Computed values

crystal & space group & system & functional & remark & result & observed \\
\hline
tetragonal Co4Al3Fe & P4/mmm & under biaxial strain of +1% in the (100) plane & EAM (force field) & - & atomic volume 12.7 Å3/atom & - \\
tetragonal Mn2CoCuSb2 & P-4m2 & - & MACE-MPA-0 (machine-learned potential) & - & formation energy per atom -0.07 eV/atom & - \\
hexagonal Ta2NbN3 & P-6m2 & - & LAK & doubtful: differences from other cells or methods may come from unequal k-meshes, smearings or other settings & formation energy per atom -0.94 eV/atom & - \\
hexagonal nickel(II) sulfide & - & under biaxial strain of -2.4% in the (0001) plane & PET-OMat-S (machine-learned potential) & - & total energy per atom referenced to zero strain 7.811 meV atom⁻¹; mean in-plane stress (negative in compression) -4.361 GPa & - \\
TiAl2 & Cmmm & +1% uniaxial strain along [010] & EAM (force field) & - & total energy per atom referenced to zero strain 0.568 meV atom⁻¹; uniaxial tensile stress (negative in compression) 1.099 GPa & - \\
tetragonal CdZn4Te5 & I-4m2 & -0.5% [001] uniaxial strain & DFT-LDA & - & effective mass of electrons 0.08 m0 & - \\
trigonal MgI2O6 & P3 & under biaxial strain of -1.6% in the (0001) plane & PET-OMAD-S+D3(BJ) (machine-learned potential) & doubtful: it relaxed to a cell whose proportions differ from the given one's by over 8% & total energy per atom referenced to zero strain 2.383 meV atom⁻¹; mean in-plane stress (negative in compression) -1.726 GPa & - \\
tetragonal Ca2TiSnO6 & P4/mmm & - & SevenNet-l3i5 (machine-learned potential) & without LO-TO splitting & top zone-centre optical mode 788 1/cm & - \\
trigonal Sn7Si5 & P3m1 & -2.4% [11-20] uniaxial strain & DFT (PBEsol) & - & total energy per atom referenced to zero strain 2.754 meV atom⁻¹; uniaxial tensile stress (negative in compression) -1.376 GPa & - \\
orthorhombic BaVO2S & Pmm2 & uniaxial [010] strain of +2.25%, laterally clamped & DFT (PBE) & - & net magnetic moment μ 0.20 μ_B/atom & - \\
monoclinic SnGeSb4Te8 & P2/m & +0.75% [100] uniaxial strain & HSE06@PBE & - & computed minimum direct band gap 0.332 eV & - \\
FeGaO2Br2 & - & sheet, lattice fixed to that of FeGaO2Cl2 & hybrid DFT (HSE06) & doubtful & E_vac − E_CBM 4.74 eV & - \\
orthorhombic HfGeSi & F222 & - & PET-OMat-S (machine-learned potential) & without LO-TO splitting & top zone-centre optical mode 317 1/cm & - \\
hexagonal TaC2 & P6/mmm & - & DFT (PBE) & - & resistivity–mean free path product in the basal plane 4.676 10⁻¹⁶ Ω m²; ρλ product along [001] 4.423 10⁻¹⁶ Ω m² & - \\
orthorhombic chromium sulfide bromide & Pmmn & - & DFT (PBE) & - & highest spin magnetic moment among all atomic sites 2.804 μ_B & ordered moment = 3.09 μB (orthorhombic FeOCl-type, for Cr, 1.8 K, neutron powder diffraction) \\
α-lithium nitride & - & - & DFT (r2SCAN) & - & low-frequency dielectric constant 9.9 & static permittivity = 6 (along c, infrared reflectivity) \\
orthorhombic NaLiC2 & Imm2 & under biaxial strain of +2% in the (010) plane & PBE+D4 & - & hole effective mass m_h* harmonically averaged over directions 1.713 m0; total energy per atom referenced to zero strain 1.824 meV atom⁻¹; mean in-plane stress (negative in compression) 0.875 GPa & - \\
marcasite-type iron diselenide & Pnnm & - & DFT (PBE) & doubtful & lattice parameter a 4.801 angstrom; lattice parameter b 5.774 angstrom; lattice constant c 3.598 angstrom; ρ 7.118 g/cm^3; average nearest-neighbor distance 2.366 angstrom & a = 4.783, b = 5.777, c = 3.579 Å (50 K, diffraction, on the paper's own axes), density = 7.134 g/cm³ (ferroselite, 298 K, X-ray cell volume) \\
tetragonal TiWN2 & P4/mmm & - & LAK & doubtful: it includes the strain energy of another functional's geometry & formation energy per atom -0.74 eV/atom & - \\
Mo6CoIr & Pm-3 & +1.5% biaxial strain in the (111) plane & PET-OMat-S (machine-learned potential) & - & total energy per atom referenced to zero strain 6.937 meV atom⁻¹; mean in-plane stress (negative in compression) 4.737 GPa & - \\
monoclinic Ge2Sn2S3Se & Cm & - & DFT-LDA & - & formation energy per atom -0.45 eV/atom & - \\
cubic Zn2GaSi & Fm-3m & under 12 GPa & DFT (PBE) & doubtful: the k-mesh, or the interpolation on it, may be too coarse & electronic density of states near the Fermi level (within about 0.2 eV) 0.411 states/eV per atom; mean carrier speed at the Fermi energy 11.22 10⁵ m/s & - \\
AgLiS & Cmcm & +2% biaxial strain in the (010) plane, other dimensions held & PBE+D3(BJ) & - & computed minimum direct band gap 2.193 eV & - \\
orthorhombic RbMgVF6 & Imma & - & PBE+U & - & formation energy per atom -3.45 eV/atom & - \\
hexagonal Au2Pt & P6_3/mmc & - & PET-OMat-S (machine-learned potential) & - & formation energy per atom 0.10 eV/atom & - \\
hexagonal CaGa5 & P-6m2 & - & DFT (PBEsol) & - & computed band gap 0.00 eV & - \\
YB6 & Pm-3m & on the lattice of LaB6 & DFT (PBEsol) & - & lowest zone-center optical phonon frequency (negative if imaginary) 80.55 1/cm & - \\
tetragonal Si2CGe & I-42d & - & PBE0@PBE & - & computed minimum direct band gap 1.744 eV & - \\
SnSiSe4 & Fmm2 & - & DFT (PBEsol) & doubtful: it includes the strain energy of another functional's geometry & formation energy per atom -0.25 eV/atom & - \\
tetragonal NbVC2 & P4/mmm & - & DFT (PBEsol) & - & atomic volume 10.0 Å3/atom & - \\
tetragonal MnFe5Ni6 & P4/mmm & - & DFT-LDA & - & net magnetic moment μ 1.33 μ_B/atom & - \\
cubic Cs3YBr6 & Fm-3m & under 1.5 GPa & DFT (r2SCAN) & - & effective mass of electrons 0.71 m0 & - \\